Calculated properties

r²SCAN+SOC run on LaPdZnGe2 (I-4m2), (100) surface, 8.4 Å film finished: workfunction = 3.86 eV
DFT-r2SCAN run on Ga4Al2N3AsP2 (R3) finished: length of lattice vector a = 6.072 Å, unit-cell parameter c = 17.61 Å, density ρ = 4.535 g cm⁻³, nearest-neighbor distance averaged over all atoms = 2.074 Å, average nearest-neighbor distance for gallium atoms = 2.021 Å
DFT-r2SCAN run on MnGeSe4 (P2/m), sheet, 1 layer (remark: doubtful) finished: workfunction = 5.70 eV
DFT-HSE06 run on GaAl3Ge2O10 (Pnn2, orthorhombic) finished: median photon energy hν for optical transitions = 13.52 eV
HISS run on GeBi4Te7 (P-3m1), Mo substituting for Ge, 1 in 4 (remark: doubtful: the moment doesn't fit the electron count, so bands are partly filled on this k-mesh) finished: calculated largest E_g near the Fermi energy = 1.065 eV, calculated electronic gap between occupied and empty levels = 0.000 eV, total spin magnetic moment of the cell = 3.002 Bohr magnetons, maximum site-projected spin moment = 2.674 Bohr magnetons [expt.: undoped GeBi4Te7 (P-3m1): band gap = 0.22 eV (0 K, intrinsic conductivity against temperature)]
r²SCAN+SOC run on Ta5Si3 (Fmmm, orthorhombic), point defect Sb_{Ta} (4-fold site), 1 in 20 finished: near-Fermi-level density of states (DOS, window half-width ≈ 0.4 eV) = 0.378 states/eV per atom
GW (G₀W₀@r²SCAN) run on KBrF4 (I4/mcm, tetragonal), point defect Se_{F}, 1 in 16 finished: calculated largest E_g near the Fermi energy = 3.680 eV, calculated electronic gap between occupied and empty levels = 3.680 eV
DFT-r2SCAN run on Rh6NbHf (P4/mmm, tetragonal), point defect Nb_{Rh}^× (site 2 of 2), 32-atom cell finished: mean outward relaxation of the nearest neighbours around the defect = 0.028 Å, maximum atomic displacement in the host lattice = 0.176 Å
HISS run on In2Pt3 (P63/mmc, hexagonal), point defect Ag_{In} (site 2 of 3), 1 in 16 finished: near-Fermi-level density of states (DOS, window half-width ≈ 0.4 eV) = 0.235 states/eV per atom
OFR2 run on AlAg2 (C2/m, monoclinic), (100)-oriented surface, 19.8 Å film (remark: doubtful: it includes the strain energy of another functional's geometry) finished: E_surf = 1.11 J/m²
DFT-PBEsol run on NiAu8 (I4/mmm) finished: length of lattice vector a = 8.570 Å, unit-cell parameter c = 3.993 Å, density ρ = 18.51 g cm⁻³, nearest-neighbor distance averaged over all atoms = 2.794 Å, shortest nearest-neighbor distance = 2.772 Å
r²SCAN+rVV10 run on ZnLiIrMg (F222, orthorhombic) (remark: doubtful: it includes the strain energy of another functional's geometry) finished: MgIrZn2–MgIrLi2 mixing energy (I4/mmm endmembers as reference) = -46.45 meV atom⁻¹
DFT-HSE06 run on LuRbO2 (P63/mmc, hexagonal) finished: formation enthalpy = -2.76 eV/atom
DFT-HSE06 run on Cu2LiNa2FrP2 (C2/m, monoclinic) finished: density ρ = 3.886 g cm⁻³, nearest-neighbor distance averaged over all atoms = 2.656 Å, length of lattice vector a = 9.122 Å, length of lattice vector b = 5.318 Å, unit-cell parameter c = 8.610 Å, angle between the a and c axes of the conventional cell = 107.9 degrees
DFT-PBEsol run on TiAgAl2 (I-4m2), neutral Ag vacancy, 36-atom cell finished: near-Fermi-level density of states (DOS, window half-width ≈ 0.4 eV) = 0.820 states/eV per atom
DFT-HSE06 run on CoRuSc6 (I4/mmm, tetragonal), (100)-oriented surface, 8.9 Å film finished: calculated band gap E_g = 0.00 eV
DFT-HSE06 run on Ca5SrSe6 (C2/m, monoclinic), (010)-oriented surface, 6.3 Å film finished: nearest-neighbor distance averaged over all atoms = 2.941 Å, film thickness (nucleus to nucleus) = 4.342 Å, shortest nearest-neighbor distance = 2.887 Å
DFT-HSE06 run on Sn2FeBa3O9 (P-3m1, trigonal) finished: formation enthalpy = -2.12 eV/atom
CAM-B3LYP run on ZrS3 (P21/m, monoclinic) finished: calculated largest E_g near the Fermi energy = 4.931 eV, calculated electronic gap between occupied and empty levels = 4.931 eV [expt.: optical gap = 2.2 eV (ZrSe3 type, optical absorption)]
EAM (force field) run on Al3Cu4 (R3, rhombohedral) finished: elastic constant C44 = 21.25 GPa, max. Γ phonon freq. (computed cell) = 291.3 1/cm, Poisson's ratio (Voigt–Reuss–Hill average) = 0.377, longitudinal sound speed in the polycrystalline material = 4.785 km/s, speed of sound (shear waves, polycrystal) = 2.126 km/s, Debye characteristic temperature from elastic data = 294.8 K
DFT-PBEsol run on KICl2 (P63/mmc, hexagonal) finished: volume per atom = 40.6 Å³/atom [expt.: KICl2 (P21/c): volume = 33.47 Å³/atom (diffraction)]
DFT-r2SCAN run on Zn2Ba3P4 (C2/m, monoclinic), (010)-oriented surface, 4.3 Å film finished: E_surf = 0.69 J/m²
DFT-r2SCAN run on Be2MgN2 (P-3m1, trigonal), point defect Va_{N}^×, 45-atom cell finished: mean outward relaxation of the nearest neighbours around the defect = 0.044 Å, maximum atomic displacement in the host lattice = 0.063 Å
PET-OMat-S (machine-learned potential) run on CdHg2Zn3Te6 (Cm), neutral Hg interstitial, 36-atom cell, from the pure elements finished: E_f = 1.46 eV
DFT-r2SCAN run on ZnPd2Ta, (110) thin film, about 8 Å thick, with Co for the outermost Pd finished: magnetic moment = 0.33 μB per atom
DFT-HSE06 run on BeRbCl3 (Cmc21, orthorhombic), (010)-oriented surface, 13.7 Å film finished: ionization energy = 7.67 eV
DFT-HSE06 run on Pd6Ca2Sb3 (P-62m, hexagonal), (10-10)-oriented surface, 6.6 Å film finished: workfunction = 3.95 eV
Hartree-Fock run on CuAgK2Te2 (P-6m2, hexagonal), point defect Pb_{Ag}, 1 in 4 (remark: doubtful: a missing or small moment may come from starting with too little spin, or none) finished: total spin magnetic moment of the cell = 0.000 Bohr magnetons, maximum site-projected spin moment = 0.000 Bohr magnetons
DFT-HSE06 run on Al3Ni2Rh (P4/mmm, tetragonal), (101)-oriented surface, 13.8 Å film finished: calculated band gap E_g = 0.00 eV
DFT-PBEsol run on Pt5Fe2Ge (Pbam, orthorhombic) finished: near-Fermi-level density of states (DOS, window half-width ≈ 0.4 eV) = 1.046 states/eV per atom, maximum site-projected spin moment = 3.100 Bohr magnetons
evGW@r²SCAN run on Ba3SiO5 (I4/mcm, tetragonal) finished: calculated largest E_g near the Fermi energy = 5.553 eV, calculated electronic gap between occupied and empty levels = 5.553 eV
DFT-r2SCAN run on NbLa3O7 (C2221, orthorhombic) finished: formation enthalpy = -3.57 eV/atom